ordered Cd₀.₅Zn₀.₅Te (P4̄m2, No. 115) / r²SCAN+rVV10 / aa component of the lattice thermal conductivity tensor at 300 K (BTE with r2SCAN force constants): 5.93 W/(m K) / κ_L along b at 300 K (r2SCAN, phonon BTE): 5.93 W/(m K) / lattice thermal conductivity along the c axis at 300 K (BTE, r2SCAN): 5.11 W/(m K) / phonon mean free path at 50% cumulative lattice thermal conductivity at 300 K (BTE, r2SCAN): 92.6 nm / average LTC at 300 K excluding isotope scattering, from r2SCAN Boltzmann transport calculations: 5.77 W/(m K) / four-phonon scattering rate of heat-carrying phonons normalized to their total rate at 300 K (Boltzmann equation, r2SCAN functional): 24.0 %; vs measured: Cd0.5Zn0.5Te (alloy, F-43m): thermal conductivity 2.473 W/(m K) (295 K, photopyroelectric diffusivity and effusivity)
F₇LuPt (P2₁/c, No. 14) / r2SCAN meta-GGA / aa component of the lattice thermal conductivity tensor at 300 K (BTE with r2SCAN force constants): 2.33 W/(m K) / κ_L along b at 300 K (r2SCAN, phonon BTE): 2.34 W/(m K) / lattice thermal conductivity along the c axis at 300 K (BTE, r2SCAN): 2.47 W/(m K) / phonon mean free path at 50% cumulative lattice thermal conductivity at 300 K (BTE, r2SCAN): 21.5 nm / average LTC at 300 K excluding isotope scattering, from r2SCAN Boltzmann transport calculations: 2.34 W/(m K) / four-phonon scattering rate of heat-carrying phonons normalized to their total rate at 300 K (Boltzmann equation, r2SCAN functional): 11.0 %
spinel cadmium indate (Fd3̄m, No. 227) / r2SCAN meta-GGA / aa component of the lattice thermal conductivity tensor at 300 K (BTE with r2SCAN force constants): 16.48 W/(m K) / κ_L along b at 300 K (r2SCAN, phonon BTE): 16.48 W/(m K) / lattice thermal conductivity along the c axis at 300 K (BTE, r2SCAN): 16.48 W/(m K) / phonon mean free path at 50% cumulative lattice thermal conductivity at 300 K (BTE, r2SCAN): 165.6 nm / average LTC at 300 K excluding isotope scattering, from r2SCAN Boltzmann transport calculations: 16.61 W/(m K) / four-phonon scattering rate of heat-carrying phonons normalized to their total rate at 300 K (Boltzmann equation, r2SCAN functional): 5.3 %
In₂P₄SnZn (I4̄2m, No. 121) / r²SCAN+rVV10 / aa component of the lattice thermal conductivity tensor at 300 K (BTE with r2SCAN force constants): 39.51 W/(m K) / κ_L along b at 300 K (r2SCAN, phonon BTE): 39.51 W/(m K) / lattice thermal conductivity along the c axis at 300 K (BTE, r2SCAN): 39.77 W/(m K) / phonon mean free path at 50% cumulative lattice thermal conductivity at 300 K (BTE, r2SCAN): 459.4 nm / average LTC at 300 K excluding isotope scattering, from r2SCAN Boltzmann transport calculations: 42.15 W/(m K) / four-phonon scattering rate of heat-carrying phonons normalized to their total rate at 300 K (Boltzmann equation, r2SCAN functional): 21.3 %
Cd3ZnSe4 (P-43m) / r²SCAN+rVV10 / aa component of the lattice thermal conductivity tensor at 300 K (BTE with r2SCAN force constants): 4.99 W/(m K) / κ_L along b at 300 K (r2SCAN, phonon BTE): 4.99 W/(m K) / lattice thermal conductivity along the c axis at 300 K (BTE, r2SCAN): 4.99 W/(m K) / phonon mean free path at 50% cumulative lattice thermal conductivity at 300 K (BTE, r2SCAN): 104.6 nm / average LTC at 300 K excluding isotope scattering, from r2SCAN Boltzmann transport calculations: 5.06 W/(m K) / relative weight of four-phonon processes in the scattering of heat-conducting phonons at 300 K from r2SCAN with van der Waals interactions: 27.6 %
ScSnH (P-6m2) / r2SCAN meta-GGA (remark: without scattering by electrons; metallic, and in good metals electrons carry most of the heat; the lattice part leaves out scattering by electrons, so may be too high) / aa component of the lattice thermal conductivity tensor at 300 K (BTE with r2SCAN force constants): 7.69 W/(m K) / κ_L along b at 300 K (r2SCAN, phonon BTE): 7.69 W/(m K) / lattice thermal conductivity along the c axis at 300 K (BTE, r2SCAN): 6.59 W/(m K) / average LTC at 300 K excluding isotope scattering, from r2SCAN Boltzmann transport calculations: 7.42 W/(m K) / highest principal lattice thermal conductivity (LTC) at 300 K from an r2SCAN phonon BTE calculation: 7.69 W/(m K)
SeTe₂Zn₃ (Cc, No. 9) / r2SCAN meta-GGA / aa component of the lattice thermal conductivity tensor at 300 K (BTE with r2SCAN force constants): 10.84 W/(m K) / κ_L along b at 300 K (r2SCAN, phonon BTE): 9.80 W/(m K) / lattice thermal conductivity along the c axis at 300 K (BTE, r2SCAN): 10.91 W/(m K) / phonon mean free path at 50% cumulative lattice thermal conductivity at 300 K (BTE, r2SCAN): 147.6 nm / average LTC at 300 K excluding isotope scattering, from r2SCAN Boltzmann transport calculations: 10.80 W/(m K) / four-phonon scattering rate of heat-carrying phonons normalized to their total rate at 300 K (Boltzmann equation, r2SCAN functional): 14.5 %
CdCu₂GeS₃Se (Cm, No. 8) / r2SCAN meta-GGA / aa component of the lattice thermal conductivity tensor at 300 K (BTE with r2SCAN force constants): 4.62 W/(m K) / κ_L along b at 300 K (r2SCAN, phonon BTE): 4.33 W/(m K) / lattice thermal conductivity along the c axis at 300 K (BTE, r2SCAN): 3.85 W/(m K) / phonon mean free path at 50% cumulative lattice thermal conductivity at 300 K (BTE, r2SCAN): 134.2 nm / average LTC at 300 K excluding isotope scattering, from r2SCAN Boltzmann transport calculations: 4.17 W/(m K) / four-phonon scattering rate of heat-carrying phonons normalized to their total rate at 300 K (Boltzmann equation, r2SCAN functional): 14.6 %
N₄Sr₄Ti (P1̄, No. 2) / r²SCAN+rVV10 / aa component of the lattice thermal conductivity tensor at 300 K (BTE with r2SCAN force constants): 2.98 W/(m K) / κ_L along b at 300 K (r2SCAN, phonon BTE): 2.70 W/(m K) / lattice thermal conductivity along the c axis at 300 K (BTE, r2SCAN): 2.69 W/(m K) / phonon mean free path at 50% cumulative lattice thermal conductivity at 300 K (BTE, r2SCAN): 38.9 nm / average LTC at 300 K excluding isotope scattering, from r2SCAN Boltzmann transport calculations: 2.87 W/(m K) / four-phonon scattering rate of heat-carrying phonons normalized to their total rate at 300 K (Boltzmann equation, r2SCAN functional): 7.8 %
AlIn₂N₃ (Cmc2₁, No. 36) / r2SCAN meta-GGA / aa component of the lattice thermal conductivity tensor at 300 K (BTE with r2SCAN force constants): 44.94 W/(m K) / κ_L along b at 300 K (r2SCAN, phonon BTE): 50.91 W/(m K) / lattice thermal conductivity along the c axis at 300 K (BTE, r2SCAN): 52.73 W/(m K) / phonon mean free path at 50% cumulative lattice thermal conductivity at 300 K (BTE, r2SCAN): 413.4 nm / average LTC at 300 K excluding isotope scattering, from r2SCAN Boltzmann transport calculations: 49.80 W/(m K) / four-phonon scattering rate of heat-carrying phonons normalized to their total rate at 300 K (Boltzmann equation, r2SCAN functional): 4.2 %
CuGaTe₄Zn₂ (I4̄2m, No. 121) / r²SCAN+rVV10 / aa component of the lattice thermal conductivity tensor at 300 K (BTE with r2SCAN force constants): 13.11 W/(m K) / κ_L along b at 300 K (r2SCAN, phonon BTE): 13.11 W/(m K) / lattice thermal conductivity along the c axis at 300 K (BTE, r2SCAN): 13.01 W/(m K) / phonon mean free path at 50% cumulative lattice thermal conductivity at 300 K (BTE, r2SCAN): 186.7 nm / average LTC at 300 K excluding isotope scattering, from r2SCAN Boltzmann transport calculations: 13.42 W/(m K) / four-phonon scattering rate of heat-carrying phonons normalized to their total rate at 300 K (Boltzmann equation, r2SCAN functional): 16.5 %
BPSi₂ (I4̄2d, No. 122) / r2SCAN meta-GGA / aa component of the lattice thermal conductivity tensor at 300 K (BTE with r2SCAN force constants): 161.73 W/(m K) / κ_L along b at 300 K (r2SCAN, phonon BTE): 161.73 W/(m K) / lattice thermal conductivity along the c axis at 300 K (BTE, r2SCAN): 164.71 W/(m K) / phonon mean free path at 50% cumulative lattice thermal conductivity at 300 K (BTE, r2SCAN): 463.2 nm / average LTC at 300 K excluding isotope scattering, from r2SCAN Boltzmann transport calculations: 173.47 W/(m K) / four-phonon scattering rate of heat-carrying phonons normalized to their total rate at 300 K (Boltzmann equation, r2SCAN functional): 3.9 %